We ran LDA on barium strontium niobium oxide (BaSrNb₂O₆) (space group P4/mmm, #123) and found that its incompressibility is 206 GPa.

We ran LDA on zirconium titanium cobalt arsenide (ZrTiCo₂As₂) (space group P4̄m2, #115) and found that its incompressibility is 184 GPa.

We ran PET-OMAD-S (machine-learned potential) on hafnium tungsten tantalum carbide (HfWTaC₃) (space group P3m1, #156) and found that its incompressibility is 298 GPa.

We ran MACE-MPA-0 (machine-learned potential) on Y₂GeSiO₇ (space group Pm, #6) and found that its incompressibility is 101 GPa.

When Rb4PBr (space group P-6m2) is calculated with PET-MAD-S 1.6 (machine-learned potential), the incompressibility is 12 GPa.

We ran GFN1-xTB (tight binding) on Ga₅P₂As₂Sb (space group I4̄m2, #119) and found that its incompressibility is 61 GPa.

We ran PBE on Ba2TiPbO6 (space group P4/mmm) and found that its incompressibility is 122 GPa.

We ran MACE-MPA-0+D3(BJ) (machine-learned potential) on Na₂GeS₃ (space group Cmc2₁, #36) and found that its incompressibility is 33 GPa.

We ran PET-MAD-S 1.6 (machine-learned potential) on yttrium scandium aluminum nitride (YScAl₂N₄) (space group R3̄m, #166) and found that its incompressibility is 202 GPa.

When tantalum niobium selenide (TaNb₃Se₈) (space group P2/m, #10) is calculated with SevenNet-0 (machine-learned potential), the incompressibility is 46 GPa.

When cadmium zinc selenide (CdZnSe₂) (space group P4̄m2, #115) is calculated with SevenNet-l3i5+D3(BJ) (machine-learned potential), the incompressibility is 55 GPa.

When rock salt InP (space group Fm3̄m, #225) is calculated with PBEsol, the incompressibility is 85 GPa. Experiment gives it a bulk modulus of 130 GPa (6-coordinate, high-pressure phase).

We ran MACE-MPA-0+D3(BJ) (machine-learned potential) on Li₃NO₄ (space group Pnma, #62) and found that its incompressibility is 66 GPa.

We ran PET-OMat-S (machine-learned potential) on the Ta-Ir compound TaIr₃ (space group Pm3̄m, #221) (lattice fixed to that of FeIr₃) and found that its incompressibility is 464 GPa.

When BaSeO3 (space group P21/m) is calculated with PET-MAD-S 1.6 (machine-learned potential), the incompressibility is 50 GPa.

When IrNi3Si4 (space group Pm) is calculated with SevenNet-l3i5 (machine-learned potential), the incompressibility is 179 GPa.

We ran PET-MAD-S 1.6+D3(BJ) (machine-learned potential) on gallium aluminum phosphide (Ga₂AlP₃) (space group I4̄m2, #119) (lattice fixed to that of Ga₂AlAs₃) and found that its incompressibility is 51 GPa.

When cubic GeS (space group Fm3̄m, #225) is calculated with PBE+SOC, the incompressibility is 65 GPa. In the lab, GeS (alpha-SnS type, Pnma) shows a bulk modulus of 40.7 GPa.

When yttrium scandium nitride (Y₃Sc₄N₇) (space group R3̄m, #166) (R3̄m site ordering, fraction of unlike pairs = 43%) is calculated with MACE-MPA-0+D3(BJ) (machine-learned potential), the incompressibility is 194 GPa.

When lithium magnesium chloride (Li₆MgCl₈) (space group Fm3̄m, #225) is calculated with PET-OMAD-S (machine-learned potential), the incompressibility is 29 GPa.

We ran PET-OMat-S (machine-learned potential) on nickel zinc oxide (NiZnO₂) (space group Cm, #8) (remark: not the ground state) and found that its incompressibility is 126 GPa.

We ran PBEsol on thorium silicide (ThSi) (space group P6₃/mmc, #194) (atoms initially in the NiAs-type arrangement) and found that its incompressibility is 78 GPa.

We ran PET-MAD-S 1.6+D3(BJ) (machine-learned potential) on Zn₂SeS (space group P4̄m2, #115) and found that its incompressibility is 70 GPa.

We ran PBEsol on the W-Zn compound WZn₃ (space group Pm3̄m, #221) and found that its incompressibility is 169 GPa.

When cadmium mercury iodide (CdHgI₄) (space group P4̄m2, #115) is calculated with PBE+D3(BJ), the incompressibility is 14 GPa.

We ran PBE on the Li-La-Ag compound LiLaAg₂ (space group P4/mmm, #123) and found that its incompressibility is 40 GPa.

When CuSnO2 (space group P4mm) is calculated with LDA, the incompressibility is 47 GPa.

We ran GFN1-xTB (tight binding) on zinc blende TiC and found that its incompressibility is 184 GPa. When TiC (Fm-3m) is measured, the bulk modulus is 247 GPa (initial value from lattice parameter compression, shock-based marker pressure scale, high-pressure X-ray diffraction).

When strontium europium oxide (SrEu₃O₄) (space group Pm3̄m, #221) (lattice fixed to that of BaEu₃O₄) is calculated with PBE, the incompressibility is 67 GPa.

We ran r²SCAN+SOC on α-cristobalite SiO₂ and found that its incompressibility is 15 GPa. In the lab, SiO2 (P41212) shows a bulk modulus of 11.5 GPa (single crystal, X-ray diffraction under pressure).

We ran rVV10 on WSnS₂Se₂ (space group P3m1, #156) (lattice fixed to that of SnGeS₂Se₂) and found that its incompressibility is 34 GPa.

We ran PBEsol on the Li-Ga compound LiGa₂ (space group P6/mmm, #191) and found that its incompressibility is 50 GPa.